Simulation summary

Formula  Symmetry  System  Theory  Remark  Result  measured
CuMo₂Ru  P4mm  -  SCAN  doubtful: it includes the strain energy of another functional's geometry  ΔH_f 0.20 eV per atom  -
Al₂As₂GaP  P3m1  -  PET-OMAD-S (machine-learned potential)  -  ΔH_f -0.43 eV per atom  -
Ru  -  at 3 GPa  DFT (r2SCAN)  -  calculated bandgap energy 0.00 eV  Ru (P63/mmc) at ambient pressure: band gap = 0 eV (a metal, no gap)
rhombohedral Bi  R-3m  at 2 GPa  PET-OMAD-S (machine-learned potential)  without LO-TO splitting  highest Γ-point phonon frequency 82 cm-1  Bi (rhombohedral, R-3m) at ambient pressure: highest zone-centre phonon = 90 cm⁻¹ (single crystal, 300 K, Raman scattering)
Al  -  -0.8% biaxial strain in the (111) plane  DFT (r2SCAN)  -  volume 15.8 Å3/atom  unstrained Al (Fm-3m): volume = 16.41 Å³/atom (diffraction)
rock-salt BaSe  Fm-3m  +0.5% biaxial strain in the (001) plane  r2SCAN+D4  -  volume 36.7 Å3/atom  unstrained BaSe (Fm-3m): volume = 35.94 Å³/atom (diffraction)
NbRe₂  P-3m1  -  DFT (r2SCAN)  -  ab-plane ρ × λ 5.628 10⁻¹⁶ Ω m²; ρ_0 × λ (∥ c) 5.848 10⁻¹⁶ Ω m²; ν_H 0.302; polycrystalline longitudinal sound velocity 5.501 km s⁻¹; S-wave velocity of the polycrystalline material 2.931 km s⁻¹; θ_D from elastic constants 389.6 K  -
BeS₂Zn  P-4m2  -  DFT (PBEsol)  -  bulk elastic modulus 88 GPa  -
AgPtRuTa  F-43m  -  PET-OMAD-S (machine-learned potential)  -  volume 15.5 Å3/atom  -
AgF₂H  R-3m  -  DFT (PBE)  -  bulk elastic modulus 37 GPa  -
CaCN2  R-3m  -  HSE06@PBE  -  calculated minimum direct band gap 5.629 eV  -
BPSe₄  I-4  -  MACE-MPA-0 (machine-learned potential)  -  ΔH_f -0.05 eV per atom  -
GaSb  -  at 0.5 GPa  DFT (PBE)  -  calculated bandgap energy 0.00 eV  GaSb (F-43m) at ambient pressure: band gap = 0.67 eV (direct)
RuIrCuPt  P4mm  -  DFT (PBEsol)  doubtful  ⟨v_F⟩ 4.529 10⁵ m/s  -
BTa₂  P-3m1  -  PET-OMat-S (machine-learned potential)  -  bulk elastic modulus 207 GPa  -
CdSSeZn  R3m  -  DFT (PBEsol)  -  calculated minimum direct band gap 0.539 eV  Cd0.5Zn0.5S0.5Se0.5 (wurtzite, P63mc): band gap = 2.43 eV (film, 300 K, optical transmission)